First-principles data

InGa₃Tl₄Se₈ (P3m1) by optPBE-vdW => volume 30 Å³ per atom
PdNi₂Zn (P4/mmm) by PET-OMat-S (machine-learned potential) => shear modulus (Hill average) 48.85 GPa, Young's modulus (Hill average) 133.1 GPa, elastic constant C11 191.3 GPa, elastic constant C12 165.0 GPa, elastic constant C13 136.8 GPa, elastic constant C33 198.0 GPa
TaW₅Ti (Fmm2) by PBEsol => volume 16 Å³ per atom
TlPtBiO₆ (P312), biaxial ε_∥ = +1.6%, (101̄0) plane by PET-MAD-S 1.6 (machine-learned potential) => energy relative to the unstrained cell 3.891 meV/atom, mean in-plane stress, positive in tension 2.869 GPa
Ba₂HfTaO₆ (P4/mmm), +2% equibiaxial strain in (110), other strain components zero by r2SCAN => density of states within about 0.2 eV of the Fermi level 0.258 states/eV per atom, mean in-plane stress, positive in tension 7.932 GPa
Rh₅Co₇ (P3m1) by TM (remark: doubtful: it includes the strain energy of another functional's geometry) => energy of formation 0.1 eV per atom
α-silver antimony disulfide (C2/c), biaxial ε_∥ = +1.2%, (100) plane by PBEsol => calculated smallest direct gap 1.162 eV [experiment: unstrained AgSbS2 (miargyrite, C2/c): band gap = 1.7 eV]
Pb₂FeNbO₆ (Fm3̄m), uniaxial strain ∥ [110]: +0.8% by r2SCAN (remark: not the ground state) => largest spin moment on one atom 4.137 μB, energy relative to the unstrained cell 0.491 meV/atom, uniaxial stress, positive in tension 1.703 GPa [experiment: unstrained PbFe0.5Nb0.5O3 (alloy, rhombohedral perovskite, R3): ordered moment = 2.55 μB (polycrystal, for Fe, 4.2 K, neutron diffraction)]
ZrRuFeSn (F4̄3m), cell parameters taken from ZrRuFeGe by r2SCAN => bulk modulus 300 GPa
CH₃Cl₃Sn (Pnma), [001]–[010] shear strain: +2.4% by PBEsol+D3(BJ) => mean electron mass 0.79 electron masses
Rh8Ge (I4/mmm), +1.5% biaxial strain in the (110) plane by HISS => density of states within about 0.2 eV of the Fermi level 0.849 states/eV per atom
MgCdS2 (P3m1), +2% biaxial strain in the (10-10) plane, other dimensions held by PBEsol+D3(BJ) => calculated band gap 1.6 eV
RhAl₂ (Fm3̄m) by PBEsol => elastic constant C44 40.03 GPa, Poisson's ratio (Hill average) 0.369, longitudinal speed of sound in a polycrystal 5.916 km/s, transverse speed of sound in a polycrystal 2.696 km/s, elastic Debye temperature 356.0 K
Ag₃Ru₄ (R3̄m), biaxial ε_∥ = -2%, (0001) plane by r2SCAN => lattice constant a 2.690 Å, lattice constant c 49.49 Å, density 11.69 g/cm³, mean distance to the nearest neighbour 2.610 Å, shortest distance from Ru to its first shell of neighbours 2.549 Å, longest distance from Ru to its first shell of neighbours 2.927 Å
ordered Ba₀.₅Ca₀.₅Pb₂ (Pnma) by r2SCAN => longest distance from Ca to its first shell of neighbours 3.823 Å
SrCu₂Ga₂ (P4/nmm) by PBEsol => density of states within about 0.2 eV of the Fermi level 0.486 states/eV per atom
Ti6Ga2C (Fm-3m) by PET-OMat-S (machine-learned potential) => energy of formation -0.5 eV per atom
Cu₂ZnGeSTe₃ (Cm), +2.4% equibiaxial strain in (001), other strain components zero by PBEsol => density of states within about 0.2 eV of the Fermi level 0.095 states/eV per atom, energy relative to the unstrained cell 10.59 meV/atom, mean in-plane stress, positive in tension 2.843 GPa
CoCu2 (P-3m1) by r2SCAN => density 9.111 g/cm³, mean distance to the nearest neighbour 2.491 Å, lattice constant a 2.491 Å, lattice constant c 6.307 Å, mean distance from the Co site to its 12 nearest neighbours 2.519 Å
SrPbHf₂O₆ (P4/mmm) by PBE0@PBE => calculated band gap 5.4 eV
wurtz-stannite MgCu₂SiSe₄, +4.5% equibiaxial strain in (010), other strain components zero by PBEsol => energy relative to the unstrained cell 37.68 meV/atom, mean in-plane stress, positive in tension 5.698 GPa
Cd₂TeSO₈ (P4̄m2), cell parameters taken from Mg₂TeSO₈ by HSE06+BSE => binding energy of the lowest direct exciton 2.631 eV, energy of the lowest bright exciton 3.557 eV, refractive index at 589 nm with excitons 1.561
Pb₈S₅SeTe₂ (P2/m), uniaxial strain ∥ [001]: +3% by PET-MAD-S 1.6 (machine-learned potential) => energy relative to the unstrained cell 3.319 meV/atom, uniaxial stress, positive in tension 1.241 GPa
MgZr₂Mo (P4/mmm) by r²SCAN+rVV10 => density of states within about 0.2 eV of the Fermi level 0.884 states/eV per atom, mean Fermi velocity 3.436 10⁵ m/s
HgZn₆S₇ (R3m) by PBEsol => median energy of the optical transitions 5.870 eV
MoPtAu (Cmmm), cell parameters taken from MoPdPt by r2SCAN => density of states within about 0.2 eV of the Fermi level 0.631 states/eV per atom, shear modulus (Hill average) 106.2 GPa, Young's modulus (Hill average) 285.3 GPa, Poisson's ratio (Hill average) 0.344, longitudinal speed of sound in a polycrystal 4.989 km/s, transverse speed of sound in a polycrystal 2.433 km/s
YZr₂Al₄ (I4/mmm) by MACE-MPA-0 (machine-learned potential) (remark: without LO-TO splitting) => top optical phonon 275 cm⁻¹
IrPdNi₄Ge₄Si₂ (I4mm), biaxial ε_∥ = +1.6%, (100) plane by r2SCAN => volume 14 Å³ per atom
CrZr₂NbN₄ (I4̄m2), (001)-layered antiferromagnetic order by HSE06 => largest spin moment on one atom 3.132 μB
MgTa2O6 (P42/mnm), +1.5% uniaxial strain along [110] by PBEsol => calculated smallest direct gap 2.929 eV [experiment: MgTa2O6 (P42/mnm): optical gap = 4.28 eV (at an unstated temperature, from the absorption edge in transmission, on a single crystal)]
Rh₅AgP (P4/mmm) by PET-OMat-S (machine-learned potential) => lowest optical phonon at the zone centre (negative if imaginary) 94.43 cm⁻¹
HgZnSe2 (P63mc) by r2SCAN (remark: without LO-TO splitting) => top optical phonon 230 cm⁻¹